{"formula": "AgAuCuVTe4", "sg": "P222", "xc": "DFT (r2SCAN)", "remark": "without LO-TO splitting", "top optical phonon [cm⁻¹]": 271}
{"formula": "CaHfN2", "sg": "I41/amd", "xc": "PET-OMat-S (machine-learned potential)", "volume [Å³ per atom]": 13.0}
{"formula": "Li2BiSbTe4", "sg": "P2/m", "xc": "DFT (r2SCAN)", "mean distance from the Te site to its 6 nearest neighbours [Å]": 3.084}
{"formula": "Mg6LaTi", "sg": "P4/mmm", "xc": "PET-OMat-S (machine-learned potential)", "remark": "not the ground state", "energy of formation [eV per atom]": 0.06}
{"formula": "orthorhombic osmium diboride", "sg": "Pmmn", "case": "biaxially strained by -2% in the (001) plane", "xc": "hybrid DFT (HSE06)", "calculated band gap [eV]": 0.00, "experiment": "unstrained OsB2 (orthorhombic, Pmmn): band gap 0 eV (metallic, no gap)"}
{"formula": "Ag2SiSe3", "sg": "Cmc21", "xc": "rMS-RPBEl", "volume [Å³ per atom]": 25.2}
{"formula": "Y3GaO6", "sg": "Cmc21", "case": "pressure: 12 GPa", "xc": "DFT (LDA)", "volume [Å³ per atom]": 11.9}
{"formula": "CsZnTlF4", "sg": "I4mm", "xc": "PET-MAD-S 1.6 (machine-learned potential)", "energy of formation [eV per atom]": -2.56}
{"formula": "Ti4O5", "sg": "I4/m", "xc": "MACE-MPA-0 (machine-learned potential)", "remark": "without LO-TO splitting", "top optical phonon [cm⁻¹]": 448}
{"formula": "Ta3As5", "sg": "Cmcm", "xc": "DFT (PBEsol)", "lowest optical phonon at the zone centre (negative if imaginary) [cm⁻¹]": 36.49}
{"formula": "Fe3SnAl2", "sg": "P4/mmm", "xc": "hybrid DFT (HSE06)", "remark": "doubtful", "lowest optical phonon at the zone centre (negative if imaginary) [cm⁻¹]": 41.01}
{"formula": "Sc2Mg", "sg": "Cmcm", "xc": "PET-OMat-S (machine-learned potential)", "energy of formation [eV per atom]": -0.04}
{"formula": "Rh2Ga2Ge", "sg": "P-3m1", "xc": "DFT (r2SCAN)", "density of states within about 0.2 eV of the Fermi level [states/eV per atom]": 0.463, "Drude plasma energy (mean over directions) [eV]": 5.782, "Drude plasma energy (in the basal plane) [eV]": 6.216, "Drude plasma energy (along c) [eV]": 4.798, "resistivity times mean free path, ρλ (mean over directions) [10⁻¹⁶ Ω m²]": 10.13, "resistivity times mean free path, ρλ (in the basal plane) [10⁻¹⁶ Ω m²]": 8.925}
{"formula": "Ge2STe", "sg": "R3m", "case": "at 2 GPa", "xc": "r²SCAN0", "calculated smallest direct gap [eV]": 1.263}
{"formula": "TaNbSiC3", "sg": "P3m1", "xc": "hybrid DFT (HSE06)", "volume [Å³ per atom]": 12.8}
{"formula": "CoSn2", "sg": "I4/mcm", "case": "+2.4% uniaxial strain along [100]", "xc": "DFT (LDA)", "remark": "without LO-TO splitting", "top optical phonon [cm⁻¹]": 225}
{"formula": "ordered Cd0.25Zn0.75Se0.5Te0.5", "sg": "R3m", "xc": "r²SCAN+rVV10", "mean electron mass [electron masses]": 0.10}
{"formula": "ZnTl2Cl2", "sg": "I4/mmm", "xc": "DFT (r2SCAN)", "remark": "without LO-TO splitting", "top optical phonon [cm⁻¹]": 142}
{"formula": "cubic perovskite BTO", "xc": "SevenNet-l3i5+D3(BJ) (machine-learned potential)", "volume [Å³ per atom]": 12.9, "experiment": "volume 12.86 Å³/atom (diffraction)"}
{"formula": "ZrMoTe4", "sg": "Pmmn", "xc": "rVV10", "volume [Å³ per atom]": 28.7}
{"formula": "SrCa4CdSe6", "sg": "C2/m", "case": "biaxially strained by -2.4% in the (010) plane", "xc": "DFT (PBEsol)", "static permittivity": 16.1}
{"formula": "ZrFeRhGa", "sg": "F-43m", "case": "pressure: 9 GPa", "xc": "DFT (r2SCAN)", "volume [Å³ per atom]": 13.9}
{"formula": "K2TlBiI4Br2", "sg": "P1", "xc": "DFT (r2SCAN)", "energy of formation [eV per atom]": -1.26}
{"formula": "Hg3S2Se", "sg": "R3m", "xc": "DFT (PBEsol)", "volume [Å³ per atom]": 26.5}
{"formula": "Cr2In", "sg": "I4/mmm", "xc": "vdW-DF3-opt1", "lowest optical phonon at the zone centre (negative if imaginary) [cm⁻¹]": 160.1}
{"formula": "GeSiC", "sg": "P3m1", "case": "pressure: 12 GPa", "xc": "HSE12s", "calculated band gap [eV]": 0.00}
{"formula": "Ti2N", "sg": "Pmmn", "xc": "DFT (r2SCAN)", "energy of formation [eV per atom]": -1.38, "experiment": "Ti2N (P42/mnm): formation enthalpy -397.4 kJ/mol (handbook value quoted as experimental)"}
{"formula": "HfNi2Si2", "sg": "I4/mmm", "case": "+2% uniaxial strain along [001], other dimensions held", "xc": "DFT (r2SCAN)", "resistivity at 300 K [μΩ cm]": 12.9}
{"formula": "TaPd", "sg": "P4/nmm", "case": "biaxially strained by -1.5% in the (001) plane", "xc": "hybrid DFT (HSE06)", "lowest optical phonon at the zone centre (negative if imaginary) [cm⁻¹]": 139.0}
{"formula": "La2Ag2SiZn", "sg": "P3m1", "xc": "PET-OMat-S (machine-learned potential)", "energy of formation [eV per atom]": -0.43}
{"formula": "Li2InAlS2Se2", "sg": "P1", "xc": "DFT (PBEsol)", "mean electron mass [electron masses]": 0.30}
{"formula": "MnZnTe2", "sg": "P-4m2", "xc": "B1WC", "largest spin moment on one atom [μB]": 4.227}